Calculations on Y₂ScN₃ (P-3m1) with r²SCAN yield a lattice thermal conductivity in its best direction at 300 K by the Boltzmann equation in r2SCAN of 12.13 W/(m K), a mean lattice thermal conductivity with one isotope of each element at 300 K by the Boltzmann equation in r2SCAN of 11.85 W/(m K), a share of the heat-carrying phonons' scattering that is by four-phonon collisions at 300 K by the Boltzmann equation in r2SCAN of 8.9 %, a free path beyond which half of the heat is carried at 300 K by the Boltzmann equation in r2SCAN of 20.1 nm, a lattice thermal conductivity along a at 300 K by the Boltzmann equation in r2SCAN of 12.13 W/(m K) and a lattice thermal conductivity along b at 300 K by the Boltzmann equation in r2SCAN of 12.13 W/(m K). Calculations on RbTlSiS₃ (C2/m) with r2SCAN+rVV10, averaged at 300 K yield a mean hole mass of 1.12 mₑ. With r²SCAN, we obtain for dysprosium orthogallate (Pnma) a formation energy of -3.03 eV/atom. With r2SCAN+rVV10, harmonic, we obtain for Ag₂HgGeTeS₃ (Cm) a lowest phonon among the waves that double the cell (negative if imaginary) by r2SCAN of 18 cm⁻¹, a highest phonon at Γ without the LO shift by r2SCAN of 377 cm⁻¹, a lowest optical phonon at Γ (negative if imaginary) by r2SCAN of 15 cm⁻¹, a mean phonon frequency by r2SCAN of 155 cm⁻¹, a zero-point energy by r2SCAN of 28.8 meV per atom and a ratio of the lowest phonon gap's upper edge to its lower (1 if there is no gap) by r2SCAN of 1.08. With r²SCAN, we obtain for Hf₅O₂N₅ (C2/m) a phonon-limited resistivity at 300 K of 50.4 μΩ cm. Measurements on Sr2ZnGe2O7 (P-421m) find a volume of 14.75 Å³/atom (diffraction). Calculations on Sr₂ZnGe₂O₇ (P-42₁m) with r2SCAN+rVV10 yield a volume of 14.6 Å³/atom. Calculations on α-strontium pyrovanadate with r2SCAN with the gap of HSE06, with independent particles yield a film's extinction coefficient k at 193 nm of 0.83 and a film's refractive index n at 193 nm of 2.14. Calculations on a (0001)-oriented surface of hexagonal zinc indium sulfide (P-3m1) with r2SCAN+rVV10 yield an ionization energy of 4.94 eV. Calculations on Hf₂Nb₂C₃ (C2/m) with r²SCAN yield a density of 10.23 g/cm³, an energy above competing phases of 20 meV/atom, a cohesive energy of 7.77 eV/atom and a states at Fermi level of 0.30 per eV per atom. Calculations on nickel pyrovanadate (P2₁/c) with r²SCAN yield a free path beyond which half of the heat is carried at 300 K by the Boltzmann equation in r2SCAN of 71.7 nm, a share of the heat-carrying phonons' scattering that is by four-phonon collisions at 300 K by the Boltzmann equation in r2SCAN of 3.2 % and a share of the lattice thermal conductivity in r2SCAN at 300 K that is left in grains of 50 nm of 44.7 %. With r2SCAN with independent particles and HSE06's gap, where absorption reaches 1 per μm, we obtain for ruarsite (RuAsS) (P21/c) (remark: by direct transitions alone, 0.45 eV above the indirect gap) a photon energy at which absorption reaches 1 per μm of 2.08 eV. With r2SCAN+rVV10, we obtain for La₄AgTe₃ (P2/c) a density of 6.56 g/cm³, an energy above competing phases of 39 meV/atom, a cohesive energy of 4.85 eV/atom and a states at Fermi level of 0.82 per eV per atom. Calculations on BiSbSe3 (Pnma) with a photodiode's simulation (drift-diffusion, with HSE06's gap and carriers and r2SCAN's spectrum) yield a photodiode bandwidth of 1.87 GHz, a bandwidth-efficiency product of 1.74 GHz, a saturation current density of 1262.8 A/cm² and a quantum efficiency at 980 nm of 93 %. Calculations on ν-dysprosium borate with r2SCAN, of the electrons alone, at long wavelengths yield a refractive index of 1.843 and a birefringence of 0.118. Calculations on BaSe₂S (P2₁) with HSE06 yield a calculated least direct gap of 2.10 eV. Calculations on Ho3Pd4Ge4 (Immm) with r²SCAN yield a formation energy of -0.96 eV/atom. Calculations on NbSbO₅ (C2/c) with r²SCAN yield a net magnetic moment of 0.00 μB/atom. Calculations on LiCaSn (P-6m2) with r²SCAN yield a shear modulus of 28 GPa and a Young's modulus of 67 GPa. With Boltzmann equation in the hybrid HSE06, we obtain for Mg₃CdS₄ (Pmn2₁) (temperature: 300) a mean lattice thermal conductivity in HSE06 at 300 K of 9.3 W/(m K), a lattice thermal conductivity in its worst direction at 300 K by the Boltzmann equation in HSE06 of 8.26 W/(m K), a ratio of the best direction's lattice thermal conductivity to the worst's at 300 K by the Boltzmann equation in HSE06 of 1.20, a mean width of the phonons, as a share of their frequency, at 300 K by the Boltzmann equation in HSE06 of 1.00 % and a share of the lattice thermal conductivity that is tunnelling between modes at 300 K by the Boltzmann equation in HSE06 of 2.00 %. With r2SCAN with independent particles and HSE06's gap, we obtain for cesium ruthenate (Pnma) (gap: HSE06, wavelength: 589, thickness: 200) an absorption coefficient at 589 nm of 0.00 per μm, a limiting solar efficiency of a film 200 nm thick of 3.8 % and an electronic permittivity by independent particles of 3.42. With PBEsol, we obtain for a (107)-oriented surface of Pd₃Pt₂ (I4/mmm) a work function of 5.39 eV. With r2SCAN+rVV10, we obtain for a (111)-oriented surface of Fe₅B₂ (C2/c) a work function of 4.10 eV. Calculations on a (211)-oriented surface of Tb₂RhIr (Fm-3m) with r²SCAN yield a work function of 3.12 eV. Calculations on orthorhombic CuGeO3 (Pmma) with r2SCAN+U+rVV10 yield a shear modulus of 35 GPa and a Young's modulus of 89 GPa.